When Cs<sub>4</sub>TiSnCl<sub>12</sub> in P4/mmm (pressurized to 2 GPa) is calculated with revPBE, the theoretical energy gap is 2.36 eV.

We ran LAK on PdNi<sub>2</sub> in Immm and found that its average DOS within approximately ±0.2 eV of the Fermi level is 1.165 states/eV per atom, its average electron speed at the Fermi level is 2.930 10⁵ m/s, its spin polarization P close to the Fermi level is -79.35 % and its maximum local spin moment is 0.958 μ_B.

We ran PET-OMat-S (machine-learned potential) on InGaN2 in P3m1 and found that its lowest ω<sub>opt</sub>(Γ) (< 0 if imaginary) is 111.5 cm-1.

We ran DFT (PBE) on fluorite-type PtAl<sub>2</sub> and found that its theoretical energy gap is 0.00 eV. When PtAl2 (Fm-3m) is measured, the band gap is 0 eV (a metal, no gap).

When GaSc<sub>3</sub>N<sub>4</sub> in P-43m is calculated with PBE0, the theoretical energy gap is 4.06 eV.

We ran rev-vdW-DF2 on Sc2Ge2Se5 in P-3m1 and found that its mean atomic volume is 23.5 A^3/atom.

When Bi<sub>2</sub>CdS<sub>4</sub> in I-42d (pressurized to 4 GPa) is calculated with PET-OMat-S (machine-learned potential), the mean atomic volume is 24.4 A^3/atom.

When TaW<sub>2</sub> in Fmmm (under uniaxial strain of -2.4% in the [001] direction) is calculated with DFT (PBE), the average DOS within approximately ±0.2 eV of the Fermi level is 0.444 states/eV per atom and the average electron speed at the Fermi level is 7.726 10⁵ m/s.

When Ga<sub>2</sub>B<sub>4</sub>N<sub>3</sub>P<sub>3</sub> in P3m1 (in the unit cell of Al<sub>2</sub>B<sub>4</sub>N<sub>3</sub>P<sub>3</sub>) is calculated with DFT (LDA) (remark: doubtful: a control may not isolate what it is meant to, or may not be quite as described), the average DOS within approximately ±0.4 eV of the Fermi level is 0.203 states/eV per atom.

We ran DFT (r2SCAN) on Li<sub>2</sub>MgBi in P4/mmm and found that its ΔE<sub>f</sub> is -0.39 eV/atom.

When Al is calculated with PBE+D3(BJ), the average DOS within approximately ±0.2 eV of the Fermi level is 0.377 states/eV per atom, the average electron speed at the Fermi level is 14.84 10⁵ m/s, the G<sub>H</sub> is 39.85 GPa, the modulus of elasticity (Hill average) is 103.8 GPa, the c<sub>11</sub> is 132.3 GPa and the c<sub>12</sub> is 65.01 GPa. As measured, it has a shear modulus of 26.1 GPa (293 K), a Young's modulus of 72 GPa (fcc, 293 K), a C11 of 106.75 GPa (single crystal, 298 K) and a C12 of 60.7 GPa (fcc, single crystal).

We ran DFT (PBE) on Hf<sub>2</sub>TiCrN<sub>4</sub> in P2/m (+1.5% equibiaxial strain in (100)) and found that its mean atomic volume is 10.7 A^3/atom.

When BaAgFeF<sub>6</sub> in P-31c is calculated with PBE+U, the ΔE<sub>f</sub> is -2.88 eV/atom.

When GeSi3O8 in Cmmm (-0.8% biaxial strain in the (001) plane) is calculated with TPSS, the theoretical energy gap is 3.88 eV.

When baddeleyite-type TiO<sub>2</sub> (+1% equibiaxial strain in (100)) is calculated with WC (remark: doubtful: it includes the strain energy of another functional's geometry), the strain-induced change in total energy is 2.004 meV/atom.

We ran WC on HgMg3S3Se in P3m1 and found that its theoretical lowest direct bandgap is 1.353 eV.

When InCu<sub>3</sub>O<sub>2</sub> in R-3m (+1.2% equibiaxial strain in (0001)) is calculated with DFT (PBEsol), the strain perpendicular to the (0001) plane is -1.506 %.

We ran DFT (PBE) on wurtzite HgSe in P6<sub>3</sub>mc and found that its mean atomic volume is 30.9 A^3/atom. When HgSe (F-43m) is measured, the volume is 28.15 Å³/atom (diffraction).

We ran HSE06@PBE on KLaSiS<sub>4</sub> in P2<sub>1</sub>/m and found that its theoretical lowest direct bandgap is 3.846 eV.

We ran SevenNet-l3i5 (machine-learned potential) on Al3As2Sb in Imm2 and found that its mean atomic volume is 26.1 A^3/atom.

When NaInF4 in R-3m is calculated with MS2 (remark: doubtful: it includes the strain energy of another functional's geometry), the ΔE<sub>f</sub> is -2.53 eV/atom.

When InGaP<sub>2</sub> in P3m1 (under uniaxial strain of -1% in the [1-100] direction) is calculated with PET-MAD-S 1.6 (machine-learned potential), the mean atomic volume is 22.8 A^3/atom.

When NaKNiF<sub>4</sub> in I4mm (-1.2% equibiaxial strain in (001)) is calculated with DFT (PBEsol), the mean atomic volume is 13.6 A^3/atom.

When ThB<sub>12</sub> in Fm-3m (+2.4% equibiaxial strain in (111)) is calculated with DFT (PBEsol), the average DOS within approximately ±0.4 eV of the Fermi level is 0.134 states/eV per atom, the strain-induced change in total energy is 17.43 meV/atom and the ⟨σ<sub>∥</sub>⟩ (tension positive) is 13.47 GPa.

When NbW<sub>3</sub>Se<sub>6</sub>Te<sub>2</sub> in Pm ([010] axis strained by +1.6%, remaining dimensions unchanged) is calculated with PBE+D3(BJ) (remark: doubtful), the average DOS within approximately ±0.4 eV of the Fermi level is 0.274 states/eV per atom.

When Si<sub>3</sub>C<sub>5</sub> in P-43m is calculated with GFN1-xTB (tight binding) (remark: without LO-TO splitting), the maximum zone-center phonon frequency (no LO-TO splitting) is 827 cm-1.

We ran DFT (r2SCAN) on SrGa2Sn in P4/mmm (at 0.5 GPa) and found that its a is 4.637 Å, its unit cell dimension c is 4.515 Å, its D<sub>calc</sub> is 5.914 g/cm³, its mean distance to the closest neighbouring atom is 3.236 Å and its ⟨d<sub>NN</sub>⟩ (Ga site, 12-fold coordination) is 3.250 Å.

We ran DFT (r2SCAN) on ZrPtSi<sub>2</sub> in Pmma and found that its D<sub>calc</sub> is 8.568 g/cm³, its mean distance to the closest neighbouring atom is 2.551 Å, its a is 7.317 Å, its b lattice parameter is 3.660 Å, its unit cell dimension c is 4.958 Å and its ⟨d<sub>NN</sub>⟩ (Zr site, 10-fold coordination) is 2.890 Å.

We ran PBE0 on CaSe in Fm-3m and found that its theoretical lowest direct bandgap is 5.082 eV. Experimentally, it has a smallest direct gap of 4.9 eV (at an unstated temperature).

When CsRbGa<sub>6</sub> in Cm is calculated with DFT (r2SCAN) (remark: doubtful: the k-points may have missed a band edge, or a crossing of bands), the theoretical energy gap is 0.39 eV.

When a 2D sheet of GaSe is calculated with PET-OMAD-S (machine-learned potential), the average in-plane Young's modulus of the sheet is 64.80 N/m.

We ran PBE+SOC on HfSe2 in P63/mmc (remark: doubtful: it includes the strain energy of another functional's geometry) and found that its ΔE vs. 1T structure is 170.5 meV/atom.